Simulation summary

1. CuFeP (space group P-62m), P = 6 GPa: vdW-DF calculated band gap 0.00 eV
2. ZnTiCl6 (space group R-3): DFT-PBEsol electron effective mass 1.56 electron masses
3. SbNbO4 (space group Cmmm): DFT (r2SCAN) electron effective mass 0.25 electron masses
4. ordered AlP0.25As0.75 (space group Pmm2): RPBE (remark: doubtful) hole mass (harmonic mean over directions) 0.261 m_e
5. Ge2Si3 (space group Imm2), -0.5% uniaxial strain along [001]: DFT-PBEsol (remark: doubtful: the gap is so narrow that the bands may be inverted) electron effective mass 0.26 electron masses
6. Ga2AlAs3 (space group P3m1), (0001) plane strained biaxially by +1.6%: GFN1-xTB (tight binding) lowest optical phonon at the zone centre (negative if imaginary) 44.86 cm⁻¹
7. FePdAs2Se2 (space group P2_1), P = 2.5 GPa: RPBE calculated band gap 0.33 eV
8. ordered Sn0.75Si0.25O2 (space group Cmmm), P = 10 GPa: rigid-ion Morse (force field) volume 10.6 Å³ per atom
9. TiNbO4 (space group I-4m2), (001) plane strained biaxially by +1.6%: CHGNet 0.3.0 (machine-learned potential) volume 12.7 Å³ per atom
10. Fe7Co (space group Cmmm): DFT-PBE density of states within about 0.2 eV of the Fermi level 0.853 states/eV per atom, spin polarisation near the Fermi level 17.99 %, largest spin moment on one atom 2.563 μB
11. TaVSe5 (space group I4mm), P = 1 GPa: DFT-PBEsol volume 35.4 Å³ per atom
12. GeSi3 (space group R3m): hybrid DFT (HSE06) calculated band gap 1.14 eV
13. CsCl-type aluminium antimonide: DFT (r2SCAN) volume 22.0 Å³ per atom; vs measured: AlSb (F-43m): volume = 28.86 Å³/atom (diffraction)
14. CsAgPb2I6 (space group P4/mmm): PET-OMAD-S (machine-learned potential) formation energy -0.59 eV per atom
15. Y2Rh2CoSn5 (space group Cmc2_1): DFT-PBE largest spin moment on one atom 0.000 μB
16. trigonal Se (space group P3121), +3% biaxial strain in the (0001) plane: DFT (LDA) (remark: doubtful: it relaxed to a cell whose proportions differ from the given one's by over 8%) electron effective mass 0.10 electron masses